Rh₄Pt₆Ni₂CuAu₃ in P1 / PBEsol+DMFT / max. long-lived d moment (PM state): 0.307 μB / largest instantaneous d-shell magnetic moment: 1.288 μB / quasiparticle mass enhancement: 1.298
ScInS₂ in P6₃/mmc, (101̄0)-plane biaxial strain: +1% / HSE06 hybrid DFT / average volume per atom: 23 Å³/atom
La5Ag4Cd in P4/mmm, +1% biaxial strain in the (001) plane / r2SCAN meta-GGA / a-axis lattice constant: 3.863 Å / lattice constant c: 19.08 Å / density: 7.222 g/cc / mean nearest-neighbor separation: 3.318 Å / shortest center-to-vertex distance in the Ag coordination polyhedron: 3.306 Å / longest Ag–neighbour distance in the first coordination sphere: 3.333 Å
TiCrP in P6̄2m, +2.4% biaxial strain in (0001), no Poisson relaxation / optB88-vdW / density of states N(E) averaged over approximately E_F ± 0.2 eV: 0.569 states/eV per atom
rock-salt CdS in Fm-3m / WC / average volume per atom: 20 Å³/atom [experimental value: CdS (F-43m): volume 24.81 Å³/atom (diffraction)]
NbAlMo₆ in P4/mmm, (001)-plane biaxial strain: +4.5% / SCAN / calculated band gap: 0.0 eV
Cu₂MnSiS₃Se in Cm, at a pressure of 2.5 GPa / WC / largest atomic spin magnetic moment: 4.078 μB
CoNiCu in I4mm / r2SCAN meta-GGA / density: 9.181 g/cc / mean nearest-neighbor separation: 2.450 Å / a-axis lattice constant: 2.471 Å / lattice constant c: 10.73 Å / d_min(Ni–any atom): 2.439 Å